Computed values

CsLu<sub>7</sub>Se<sub>11</sub> (Cmce, no. 64) (on the r2SCAN+rVV10 structure) was studied in HSE06, where its calculated band gap equals 2.24 eV.

Within B3LYP, α-BaZn2As2 (Pnma) (on the r2SCAN structure) is found to have a calculated band gap of 1.29 eV. In the lab, BaZn2As2 (tetragonal ThCr2Si2-type (beta), I4/mmm) shows a band gap of 0.23 eV (ceramic, four-probe dc conductivity).

Within r2SCAN0, CsCl-type CsI is found to have a calculated band gap of 5.86 eV. In experiments on it, the band gap is 6.2 eV.

Within optB88-vdW, Rb<sub>4</sub>Ge(P<sub>2</sub>Se<sub>6</sub>)<sub>2</sub> (Pca2<sub>1</sub>, no. 29) is found to have a calculated band gap of 1.14 eV. Measurements on Rb4Ge(P2Se6)2 (orthorhombic) find a band gap of 2.0 eV.

Within HSEsol, MnBr2 (P-3m1) is found to have a calculated band gap of 4.54 eV. When MnBr2 (P-3m1) is measured, the band gap is 5.1 eV (film, 2 layers, 1.7 K, scanning tunnelling spectroscopy).

Within B3LYP, EuWO<sub>4</sub> (I4<sub>1</sub>/a, no. 88) is found to have a calculated band gap of 2.26 eV.

CaGa2O4 (Pna21) was studied in PBE0, where its calculated band gap equals 5.58 eV.

Tl<sub>2</sub>CdSnSe<sub>4</sub> (I-42m, no. 121) (on the r2SCAN+rVV10 structure) was studied in LC-ωPBE, where its calculated band gap equals 5.06 eV. In experiments on it, the band gap is 1.32 eV (300 K, optical absorption).

wurtz-kesterite Li<sub>2</sub>ZnSnSe<sub>4</sub> (on the r2SCAN structure) was studied in B3LYP, where its calculated band gap equals 2.86 eV. Experimentally, Li2ZnSnSe4 (Pc) has a band gap of 2.0 eV (powder, diffuse reflectance).

Within r2SCANh, zircon-type LuPO<sub>4</sub> is found to have a calculated band gap of 7.87 eV. In experiments on it, the band gap is 8.27 eV (approximate value).

Within PBEsol, magnesite (MgCO<sub>3</sub>) is found to have a calculated band gap of 5.00 eV.

Li<sub>2</sub>In<sub>2</sub>GeS<sub>6</sub> (Cc, no. 9) was studied in HSEsol, where its calculated band gap equals 3.04 eV. When Li2In2GeS6 (Cc) is measured, the band gap is 3.45 eV (powder).